Compound & Symmetry & Case & Functional & Remark & Result & experiment \\
\hline
ZrPt$_{7}$ & I4/mmm & - & EAM (force field) & - & bulk elastic modulus 193 GPa & - \\
Ag$_{4}$TeF$_{2}$ & I4/mmm & - & rev-vdW-DF2 & - & harmonic average of the effective mass of holes over crystal directions 0.908 mₑ & - \\
rhombohedral AsBa$_{2}$Br & #166 & - & PBEsol+D3(BJ) & without LO-TO splitting & highest optical phonon frequency at Γ 149 1/cm & - \\
Zr2FeCo & P4/mmm & - & rMS-RPBEl & - & magnetization M 0.31 μB per atom & - \\
Mg4RuZn3 & P4/mmm & - & PET-OMat-S (machine-learned potential) & - & lowest q = 0 optical phonon frequency ν$_{opt}$ (minus sign if imaginary) 71.68 1/cm & - \\
Sn$_{4}$SiCGe$_{4}$ & P1 & pressure: 4 GPa & r2SCAN & - & atomic volume 22.7 Å3/atom & - \\
MgHg$_{4}$Zn$_{3}$Se$_{8}$ & P3m1 & - & PET-MAD-S 1.6 (machine-learned potential) & - & bulk elastic modulus 51 GPa & - \\
Co$_{8}$Ge & I4/mmm & - & PBEsol & - & ΔH$_{f}$ -0.05 eV per atom & - \\
ZrNb$_{3}$O$_{6}$ & R$\bar{3}$ & - & PBEsol & - & atomic volume 13.8 Å3/atom & - \\
zinc-blende CdTe & F-43m & +3% shear strain between [001] and [110] & Stillinger-Weber (force field) & - & strain energy 1.714 meV/atom; shear stress 0.531 GPa & - \\
antiperovskite Ca3SnO & Pm-3m & - & MACE-MPA-0 (machine-learned potential) & - & atomic volume 23.1 Å3/atom & volume = 22.59 Å³/atom (diffraction) \\
Sr$_{2}$Zr$_{2}$N$_{5}$ & P4/mmm & - & r2SCAN & - & computed bandgap energy 0.00 eV & - \\
Ni$_{3}$PdAu$_{4}$Bi$_{8}$ & P$\bar{3}$m1 & - & SOGGA & - & density of states within about 0.4 eV of the Fermi energy 0.487 states/eV per atom & - \\
Ti & P6/mmm & +3.6% shear strain between [11-20] and [1-100] & rVV10 & - & density of states within about 0.2 eV of the Fermi energy 1.040 states/eV per atom; average electron speed at the Fermi level 2.124 10⁵ m/s & - \\
fcc Ni & - & uniaxially strained by -1.5% along [111] & BLYP & - & magnetization M 0.58 μB per atom & unstrained Ni (fcc, Fm-3m): saturation moment per atom = 0.6 μB \\
ScRu$_{2}$P$_{2}$ & I4/mmm & - & PBEsol & - & computed bandgap energy 0.00 eV & - \\